DFT results

Formula; Symmetry; System; Theory; Remark; Result; measured
Ga₄PAs₂Sb; No. 8; -; r2SCAN meta-GGA; -; cell volume per atom 23.5 Å³ per atom; -
scandium gallium aluminum oxide (Sc₂GaAlO₆); No. 8; -; DFT (PBEsol); -; "cell length a 12.07 Å; length of lattice vector b 3.160 Å; unit-cell edge length c 5.772 Å; ρ 4.282 g cm⁻³; mean nearest-neighbour (NN) spacing 1.897 Å; β angle of the conventional unit cell 95.30 °"; -
titanium selenide (TiSe₂); No. 225; at 2 GPa; HSEsol; -; calculated band gap Eg 0.00 eV; TiSe2 (1T, normal state (1x1x1), P-3m1) at ambient pressure: band gap = 0.07 eV (300 K, earlier equilibrium experiments)
Fe₂AlB₂ MAB phase; -; +1.6% biaxial strain in the (001) plane; r2SCAN meta-GGA; -; magnetization M 0.59 μ_B/atom; Fe2AlB2 (Cmmm): net moment = 0.48 μB/atom (at 2 K, by magnetometry, on a single crystal)
ordered Sc₀.₆Al₀.₄N; No. 12; -3% biaxial strain in the (100) plane; PET-MAD-S 1.6 (machine-learned potential); -; "energy difference ΔE with respect to the unstrained lattice 30.30 meV per atom; average in-plane stress (tensile positive) -16.85 GPa"; -
hafnium zirconium titanium silicide (HfZrTi₂Si₄); No. 6; -; r2SCAN meta-GGA; -; calculated band gap Eg 0.00 eV; -
HgZnSTe; No. 156; -0.75% biaxial strain in the (0001) plane; PET-OMat-S (machine-learned potential); -; cell volume per atom 27.9 Å³ per atom; -
HfSSe; No. 10; +3% biaxial strain in the (100) plane, other dimensions held; rev-vdW-DF2; -; "energy difference ΔE with respect to the unstrained lattice 20.01 meV per atom; average in-plane stress (tensile positive) 4.253 GPa"; -
gallium aluminum oxide (GaAlO₃); No. 160; -; GW (G0W0 from PBE); -; calculated band gap Eg 5.04 eV; GaAlO3 (alloy, R-3c): band gap = 6.45 eV (film, XPS energy-loss onset)
palladium sulfide (PdS₂); No. 61; -; DFT-LDA; -; N(E) within ~0.4 eV of EF 0.202 states/eV per atom; -
ordered Si₀.₅Ge₀.₅; No. 166; -1% uniaxial strain along [11-20]; GFN1-xTB (tight binding); -; cell volume per atom 23.1 Å³ per atom; -
delta-WN; No. 187; -; rSCAN; -; cell volume per atom 10.1 Å³ per atom; volume = 10.23 Å³/atom (diffraction)
beta-quartz GeO2; P6222; -; DFT (PBEsol); -; total energy with respect to the P63/mmc structure -79.17 meV per atom; -
magnesium zirconium nitride (Mg₄ZrN₄); No. 215; -; PET-OMAD-S (machine-learned potential); -; cell volume per atom 13.2 Å³ per atom; -
lithium iron oxide (Li₂FeO₃); No. 36; +2% biaxial strain in the (100) plane, other dimensions held; PBEsol0; -; magnetization M 0.00 μ_B/atom; -
intermetallic Gd₂FeNi₃; No. 194; -; PBE+U; -; E_form -0.25 eV/atom; -
Ba3Mn2O8; R-3m; +1.5% uniaxial strain along [0001], other dimensions held; SevenNet-l3i5 (machine-learned potential); -; "energy difference ΔE with respect to the unstrained lattice 1.338 meV per atom; uniaxial normal stress (compression negative) 1.727 GPa"; -
Ti2SiGe3; C222; -; revTPSS; doubtful: it includes the strain energy of another functional's geometry; E_form -0.61 eV/atom; -
bismuth tantalum carbide (BiTaC₂); No. 156; -; PET-MAD-S 1.6 (machine-learned potential); -; cell volume per atom 17.9 Å³ per atom; -
TiIr2Al; P4/mmm; -; DFT (PBE); -; "elastic modulus C13 166.2 GPa; elastic modulus C33 340.1 GPa; elastic modulus C44 100.5 GPa; VRH Poisson's ratio 0.299; speed of sound (longitudinal, polycrystalline) 5.322 km s⁻¹; isotropic aggregate VS 2.849 km s⁻¹"; -
strontium aluminum titanium oxide (SrAl₂TiO₆); No. 121; -; GW (G0W0 from PBE); -; calculated band gap Eg 2.86 eV; -
PtCu; P3m1; -; r2SCAN meta-GGA; -; calculated band gap Eg 0.00 eV; -
BeCd₃S₂Se₂; No. 156; +1% biaxial strain in the (11-20) plane; GLLB-SC; -; average electron effective mass 0.17 m₀; -
PtAsF; -; two-dimensional (2D) nanosheet, +0.75% uniaxial strain in its plane, at right angles to a shortest lattice vector; DFT (PBE); doubtful; conduction band minimum below the vacuum level 4.12 eV; -
trigonal Te; P3121; +1.5% biaxial strain in the (10-10) plane; PBE+D3(BJ); -; "unit-cell edge length c 6.065 Å; ρ 6.529 g cm⁻³; mean nearest-neighbour (NN) spacing 2.918 Å; shortest Te–X distance (X in the first shell) 2.918 Å; maximum first-shell Te–neighbour separation r_max 2.924 Å; out-of-plane strain ε⊥ for the (101̄0) orientation -1.672 %"; "unstrained Te (hexagonal chains, P3121): density = 6.25 g/cm³ (298 K); unstrained Te (hexagonal, P3121): a = 4.45, c = 5.92 Å"
Fe2PtPdNi4; Pmmm; -; EAM (force field); -; lowest optical phonon frequency at Γ (imaginary shown as negative) 98.88 cm^-1; -
Al₄SbPAs₂; No. 6; -2% biaxial strain in the (001) plane; DFT (PBEsol); -; "maximum first-shell Sb–neighbour separation r_max 2.607 Å; out-of-plane strain ε⊥ for the (001) orientation 1.141 %"; -
Hg3AsSe4I; -; sheet; DFT (PBEsol); -; "cell length a 7.628 Å; mean nearest-neighbour (NN) spacing 2.552 Å; thickness t measured between outermost atomic centres 3.532 Å; shortest I–X distance (X in the first shell) 3.051 Å; maximum first-shell I–neighbour separation r_max 3.051 Å"; -
intermetallic PdFe; No. 166; -; DFT (PBEsol); -; cell volume per atom 13.2 Å³ per atom; -
intermetallic Fe₄Co₃Pd; No. 123; -; PET-OMat-S (machine-learned potential); -; cell volume per atom 12.2 Å³ per atom; -
sodium chromium oxide (NaCrO₂); No. 12; +3% biaxial strain in the (001) plane; DFT (PBEsol); -; average electron effective mass 1.45 m₀; -
CdSiNSb; No. 156; +1.5% uniaxial strain along [1-100], other dimensions held; MACE-MPA-0 (machine-learned potential); -; "energy difference ΔE with respect to the unstrained lattice 1.497 meV per atom; uniaxial normal stress (compression negative) 1.449 GPa"; -